Calculated properties

CdSSeZn in Pm, neutral selenium-on-sulfur antisite defect (SeS) (site 2 of 4), 32-atom cell by HSE06 → theoretical largest eigenvalue gap in the neighborhood of the Fermi level 1.837 eV, theoretical energy gap between occupied and unoccupied states 1.837 eV [measured: Cd0.5Zn0.5S0.5Se0.5 (wurtzite, P63mc): band gap = 2.45 eV (film, 300 K, optical transmission)]